rhombohedral Sn2GeSi4 in R3m, rhombohedral, -0.5% biaxial strain in the (0001) plane / DFT-PBE / lattice parameter a 4.082 angstrom / c 71.91 angstrom / D_calc 4.056 g/cm^3 / average nearest-neighbor distance 2.471 angstrom / distance from tin to the closest atom in its first coordination shell 2.551 angstrom / maximum first-shell Sn–neighbour separation r_max 2.751 angstrom
orthorhombic Au2PbP2 in Cmcm, orthorhombic / DFT-PBEsol / lattice parameter a 3.244 angstrom / b lattice parameter 11.37 angstrom / c 11.19 angstrom / D_calc 10.67 g/cm^3 / average nearest-neighbor distance 2.389 angstrom; vs experimental value: a = 3.236, b = 11.371, c = 11.218 Å (X-ray diffraction, on the paper's own axes)
MnFe2Ni9 in P4/mmm / DFT-PBEsol / lattice parameter a 3.496 angstrom / c 10.49 angstrom / D_calc 9.004 g/cm^3 / average nearest-neighbor distance 2.457 angstrom / distance from manganese to the closest atom in its first coordination shell 2.472 angstrom / maximum first-shell Mn–neighbour separation r_max 2.495 angstrom
orthorhombic WRe7 in Pmmm, orthorhombic, -1.5% uniaxial strain along [100] / DFT-PBEsol / lattice parameter a 2.712 angstrom / b lattice parameter 5.523 angstrom / c 7.843 angstrom / D_calc 21.02 g/cm^3 / average nearest-neighbor distance 2.712 angstrom / distance from tungsten to the closest atom in its first coordination shell 2.712 angstrom
rhombohedral CsHgAs3O6 in R3, rhombohedral / DFT-r2SCAN / lattice parameter a 9.802 angstrom / c 7.964 angstrom / D_calc 4.919 g/cm^3 / average nearest-neighbor distance 1.906 angstrom / distance from oxygen to the closest atom in its first coordination shell 1.681 angstrom / maximum first-shell O–neighbour separation r_max 1.824 angstrom
trigonal In8N5P3 in P3m1, trigonal, -1.5% biaxial strain in the (0001) plane / DFT-PBE / lattice parameter a 3.739 angstrom / c 25.21 angstrom / D_calc 5.884 g/cm^3 / average nearest-neighbor distance 2.279 angstrom / distance from indium to the closest atom in its first coordination shell 2.164 angstrom / maximum first-shell In–neighbour separation r_max 2.530 angstrom
orthorhombic SrGa2Se4 in Cccm, orthorhombic / DFT-r2SCAN / lattice parameter a 6.290 angstrom / b lattice parameter 10.98 angstrom / c 11.04 angstrom / D_calc 4.733 g/cm^3 / average nearest-neighbor distance 2.530 angstrom / distance from gallium to the closest atom in its first coordination shell 2.401 angstrom
rhombohedral B4Ge in R-3m, rhombohedral / DFT (LDA) / lattice parameter a 6.230 angstrom / c 12.50 angstrom / D_calc 4.120 g/cm^3 / average nearest-neighbor distance 1.841 angstrom
monoclinic TiTaMo4 in P2/m, monoclinic, +0.75% biaxial strain in the (001) plane / DFT-r2SCAN / lattice parameter a 2.828 angstrom / b lattice parameter 4.487 angstrom / c 7.652 angstrom / D_calc 10.48 g/cm^3 / average nearest-neighbor distance 2.702 angstrom / distance from titanium to the closest atom in its first coordination shell 2.717 angstrom
triclinic NaLiCu2O4 in P-1, triclinic, +1.5% biaxial strain in the (010) plane / DFT-PBE / lattice parameter a 3.492 angstrom / b lattice parameter 5.124 angstrom / c 5.326 angstrom / D_calc 4.083 g/cm^3 / average nearest-neighbor distance 1.954 angstrom / distance from lithium to the closest atom in its first coordination shell 2.150 angstrom
tetragonal ZrMoC2 in P4/mmm, tetragonal, +1.5% uniaxial strain along [001] / DFT-PBEsol / lattice parameter a 3.175 angstrom / c 4.527 angstrom / D_calc 7.683 g/cm^3 / average nearest-neighbor distance 2.245 angstrom / distance from carbon to the closest atom in its first coordination shell 2.245 angstrom / maximum first-shell C–neighbour separation r_max 2.264 angstrom
rhombohedral Ga5AlN6 in R3, rhombohedral / DFT-r2SCAN / lattice parameter a 5.497 angstrom / c 15.48 angstrom / D_calc 5.651 g/cm^3 / average nearest-neighbor distance 1.923 angstrom / distance from aluminum to the closest atom in its first coordination shell 1.890 angstrom / maximum first-shell Al–neighbour separation r_max 1.901 angstrom
rhombohedral BVSi2 in R3m, rhombohedral, at 2 GPa / DFT-PBE / lattice parameter a 2.995 angstrom / c 19.02 angstrom / D_calc 3.976 g/cm^3 / average nearest-neighbor distance 2.219 angstrom / distance from boron to the closest atom in its first coordination shell 2.090 angstrom / maximum first-shell B–neighbour separation r_max 2.143 angstrom
tetragonal SrCaRu2O6 in I-42m, tetragonal / DFT-PBE / lattice parameter a 5.494 angstrom / c 8.003 angstrom / D_calc 5.854 g/cm^3 / average nearest-neighbor distance 2.097 angstrom
hexagonal YMg3Si2 in P6/mmm, hexagonal, at 1.5 GPa / DFT-PBEsol / lattice parameter a 5.660 angstrom / c 4.264 angstrom / D_calc 3.061 g/cm^3 / average nearest-neighbor distance 2.783 angstrom / distance from magnesium to the closest atom in its first coordination shell 2.686 angstrom / maximum first-shell Mg–neighbour separation r_max 2.830 angstrom
hexagonal MoCrC2 in P6_3/mmc, hexagonal, +1% biaxial strain in the (0001) plane / DFT-PBEsol / lattice parameter a 2.824 angstrom / c 10.81 angstrom / D_calc 7.645 g/cm^3 / average nearest-neighbor distance 2.084 angstrom / distance from carbon to the closest atom in its first coordination shell 2.048 angstrom / maximum first-shell C–neighbour separation r_max 2.192 angstrom
orthorhombic WMoO6 in Pmma, orthorhombic, -2% biaxial strain in the (100) plane / DFT-PBE / lattice parameter a 7.559 angstrom / b lattice parameter 7.388 angstrom / c 3.986 angstrom / D_calc 5.607 g/cm^3 / average nearest-neighbor distance 1.815 angstrom / distance from oxygen to the closest atom in its first coordination shell 1.717 angstrom
monoclinic Hf3Zr3N4O6 in Cm, monoclinic, +3% uniaxial strain along [010] / DFT-r2SCAN / lattice parameter a 10.37 angstrom / b lattice parameter 4.167 angstrom / c 10.52 angstrom / D_calc 7.022 g/cm^3 / average nearest-neighbor distance 2.082 angstrom / distance from hafnium to the closest atom in its first coordination shell 1.978 angstrom
briartite (Cu2FeGeS4) / DFT-PBEsol / lattice parameter a 5.244 angstrom / c 10.37 angstrom / D_calc 4.469 g/cm^3 / average nearest-neighbor distance 2.259 angstrom; vs experimental value: a = 5.33, c = 10.528 Å (stannite, 300 K), density = 4.26 g/cm³ (tetragonal, X-ray density)
calcite-type AlBO3, +1.5% biaxial strain in the (0001) plane / DFT-PBEsol / lattice parameter a 4.544 angstrom / c 13.61 angstrom / D_calc 3.511 g/cm^3 / average nearest-neighbor distance 1.502 angstrom / distance from aluminum to the closest atom in its first coordination shell 1.945 angstrom / maximum first-shell Al–neighbour separation r_max 1.945 angstrom; vs experimental value: unstrained AlBO3 (R-3c): a = 4.464, c = 13.745 Å (diffraction)
tetragonal Sr2RuTiO6 in P4/mmm, tetragonal, at 8 GPa / DFT-PBE / lattice parameter a 3.878 angstrom / c 7.830 angstrom / D_calc 5.925 g/cm^3 / average nearest-neighbor distance 2.093 angstrom / average Ti-site bond length (6 nearest neighbors) 1.935 angstrom
hexagonal Cs6O2ICl in P-6m2, hexagonal / DFT-r2SCAN / lattice parameter a 7.938 angstrom / c 7.160 angstrom / D_calc 4.215 g/cm^3 / average nearest-neighbor distance 3.049 angstrom
RuAl2B6 in R-3m, R-3m order with 67% unlike pairs / DFT-PBE / lattice parameter a 5.212 angstrom / c 9.880 angstrom / D_calc 4.713 g/cm^3 / average nearest-neighbor distance 1.954 angstrom
monoclinic La2CoMnO6 in P2_1/c, monoclinic / PBE+U / lattice parameter a 5.544 angstrom / b lattice parameter 5.595 angstrom / c 9.583 angstrom / β (conventional cell) 125.1 deg; vs experimental value: a = 5.522, b = 5.486 Å (polycrystal, X-ray powder diffraction, on the paper's own axes)